NaCl-type ErS: theory against experiment

Volume. Calculations give 19.52 Å³/atom with PBEsol and 20.13 Å³/atom with r2SCAN. In the lab it is 20.15 Å³/atom (diffraction).

Density. Calculations give 8.48 g/cm³ with PBEsol and 8.22 g/cm³ with r2SCAN. In the lab it is 8.38 g/cm³.

Bulk modulus. Calculations give 110 GPa with r2SCAN. Experiment gives 101.5 GPa (static compression).